First-principles data

VMnC<sub>2</sub> [P-6m2, hexagonal]
functional: MACE-MPA-0 (machine-learned potential)
remark: without LO-TO splitting
top optical phonon: 510 cm-1

Sn4Si4C5Ge3 [P3m1], +2.4% biaxial strain in the (0001) plane, other dimensions held
functional: rev-vdW-DF2
remark: doubtful
energy relative to the unstrained cell: 13.08 meV/atom

ordered TiS<sub>1.5</sub>Se<sub>0.5</sub> [P3m1, trigonal]
functional: GFN1-xTB (tight binding)
remark: doubtful: it relaxed to a cell whose proportions differ from the given one's by over 8%
volume: 17.8 Å³/atom

AlN (aluminum nitride)
functional: r2SCAN meta-GGA
volume: 10.4 Å³/atom
observed: volume 10.43 Å³/atom (diffraction)